DFT results

Q: What does LDA give for PbZrS3 (Pnma)?
A: The a-axis lattice constant is 8.829 Å, the unit-cell parameter b is 3.721 Å, the unit-cell edge length c is 13.59 Å, the mass per unit volume is 5.869 g cm⁻³, the nearest-neighbor distance averaged over all atoms is 2.555 Å and the smallest interatomic separation is 2.486 Å.
As measured, it has a = 9.013, b = 3.766, c = 13.924 Å (diffraction, on the paper's own axes).

Q: What does HSE06@PBE give for the (100) face of stishovite (SiO2) (6.4 Å slab)?
A: The theoretical E_g is 6.49 eV.
As measured, bulk SiO2 (P42/mnm) has an optical gap of 8.75 eV (single crystal, 290 K, optical absorption threshold).

Task: estimate the vdW-DF-C09 result for V substituting for Re in cubic ReO3 (Pm-3m) (1 in 8) (remark: doubtful: it includes the strain energy of another functional's geometry).
Answer: ΔE_sub -1.78 eV

Task: estimate the PBEsol result for HfZrO4 (110) (I4_1/a) (3.6 Å slab).
Answer: valence band maximum below the vacuum level 6.14 eV

Task: estimate the PBEsol result for a neutral tungsten vacancy defect in W3Re (Pm-3n) (calculated in a cell of 32 atoms).
Answer: density of electronic states g(E) within roughly 0.4 eV on either side of the Fermi level 0.636 states/eV per atom

Task: estimate the PBEsol result for the (010) surface of GaAl2As3 (Imm2) (12.1 Å film).
Answer: theoretical minimum direct band gap 1.524 eV

Task: estimate the PBE result for Pd2BiSb (11-20) (P-6m2) (6.3 Å slab).
Answer: nearest-neighbor distance averaged over all atoms 2.705 Å, slab thickness between the outermost nuclei 4.330 Å and smallest interatomic separation 2.641 Å

Q: What does PBEsol give for neutral hydrogen at an interstitial site in Si5C4Ge (Cm) (30-atom cell, chemical potentials of the pure elements) (remark: doubtful: it includes the strain energy of another functional's geometry)?
A: The ΔE_f is 0.56 eV.

Task: estimate the r2SCAN result for B substituting for C in HfWCGe (R3m) (1 in 7).
Answer: ΔE_sub 0.07 eV

Q: What does r2SCAN give for HfSiTe (100) (P4/nmm) (5.5 Å slab) (remark: doubtful: the gap is so narrow that the bands may be crossed or inverted)?
A: The theoretical minimum direct band gap is 0.131 eV.

Q: What does PBEsol give for MgZnO2 (010) (Pmc2_1) (5.6 Å slab)?
A: The valence band maximum below the vacuum level is 5.48 eV.

Task: estimate the PET-MAD-S 1.6 (machine-learned potential) result for Sn4Cu3Au (P-3m1).
Answer: B_0 83 GPa